DFT results

Compound, Symmetry, Case, experiment, Method, Remark, Result
Ga₂Co₃Rh₂Fe₃, P4mm, -, -, MACE-MPA-0 (machine-learned potential), -, ΔEf -0.25 eV per atom
Mn₂SbPb, P6̄m2, "+2% biaxial strain in the (0001) plane, other dimensions held", -, MS2, -, magnetization M 1.75 μB per atom
spinel Ni₃O₄, -, -, -, PET-OMat-S (machine-learned potential), -, volume per atom 10.3 Å³ per atom
ZrBaO₂Se, P4/mmm, -, -, DFT-r2SCAN, -, wavenumber of the lowest-lying optical phonon at the Brillouin zone centre (negative if imaginary) -158.6 cm^-1
ordered W₀.₅Mo₀.₅S₂, P3̄m1, -, -, rVV10, -, Voigt–Reuss–Hill shear modulus 37.37 GPa; polycrystalline Young's modulus (Hill) 92.51 GPa; stiffness matrix element C11 216.4 GPa; stiffness matrix element C12 54.12 GPa; stiffness matrix element C13 12.94 GPa
TiSiO4, P21/c, -, -, mBJ, -, computed Eg^dir 2.657 eV
filled skutterudite Fe₄CaSb₁₂, -, -, -, DFT-PBE, -, magnetization M 0.12 μB per atom
CuGaO2, Pna21, "-1.5% biaxial strain in the (100) plane, other dimensions held", "CuGaO2 (Pna21): optical gap 1.47 eV (at an unstated temperature, by diffuse reflectance, on a powder)", DFT-HSE06, -, computed Eg^dir 1.293 eV
ordered Hf₀.₅Zr₀.₅O₂, Pmmn, -, -, GW (G0W0 from PBE), -, computed Eg 5.80 eV
SnIn₅, R32, -2% biaxial strain in the (0001) plane, -, r2SCAN+rVV10+SOC, "doubtful: the k-mesh, or the interpolation on it, may be too coarse", DOS within ~0.2 eV of EF 0.501 states/eV per atom
ordered Hf₀.₅Zr₀.₅SiO₄, I4̄, -, -, DFT-PBE, -, ΔEf -3.09 eV per atom
MgZnNBr, R3m, at 0.5 GPa, -, MACE-MPA-0+D3(BJ) (machine-learned potential), -, volume per atom 14.3 Å³ per atom
ordered Hf₀.₂₅Zr₀.₅Ti₀.₂₅N, Cccm, -, -, DFT-PBEsol, -, ΔEf -1.90 eV per atom
SnPdCdLi, F4̄3m, -, -, DFT-PBEsol, -, ΔEf -0.48 eV per atom
ordered Ga₀.₇₅Al₀.₂₅As₀.₇₅Sb₀.₂₅, Amm2, -, -, r2SCAN+D4, -, hole effective mass mh* harmonically averaged over directions 0.134 m₀
BaHfSi3O9, P-6c2, -, -, BLYP, -, hole effective mass mh* harmonically averaged over directions 2.857 m₀
WIrO4, P-421m, -, -, DFT-PBEsol, -, DOS within ~0.4 eV of EF 0.458 states/eV per atom
molybdenum diselenide (MoSe₂), -, "two-dimensional (2D) nanosheet, +1.2% uniaxial strain in its plane, at right angles to a shortest lattice vector", -, DFT (LDA), -, computed Eg 1.58 eV
wurtzite cadmium oxide, -, +2% biaxial strain in the (11-20) plane, "unstrained CdO (rocksalt, Fm-3m): highest zone-centre phonon 262 cm⁻¹ (infrared measurements)", DFT-PBE, without LO-TO splitting, top zone-centre optical mode 430 cm^-1
tiemannite (mercury selenide), -, +1.2% biaxial strain in the (001) plane, -, Stillinger-Weber (force field), -, energy relative to the unstrained structure 1.541 meV per atom; direction-averaged in-plane stress σip (positive for tension) 0.725 GPa
kesterite SnCu₂MgS₄, -, +0.75% uniaxial strain along [001], -, DFT-PBEsol, -, a-axis lattice constant 5.413 angstrom; lattice parameter c 11.10 angstrom; calculated density 4.067 g/cm^3; mean nearest-neighbour (NN) spacing 2.326 angstrom; minimum first-shell distance around Sn 2.442 angstrom; longest Sn–X distance (X = first-shell neighbor) 2.442 angstrom
VSi5C6, P-4m2, +0.75% uniaxial strain along [001], -, PET-OMAD-S (machine-learned potential), -, energy relative to the unstrained structure 0.513 meV per atom; σ_uniaxial (tensile > 0) 2.045 GPa
In₃Sc₃YN₇, R3m, -, -, DFT-PBEsol, -, a-axis lattice constant 3.274 angstrom; lattice parameter c 55.27 angstrom; calculated density 6.469 g/cm^3; mean nearest-neighbour (NN) spacing 2.286 angstrom
monoclinic wolframite scandium niobate, -, +2% biaxial strain in the (001) plane, "unstrained ScNbO4 (monoclinic wolframite-type, P2/c): band gap 4.8 eV (powder, UV-vis diffuse reflectance)", DFT-r2SCAN, -, computed Eg^dir 3.989 eV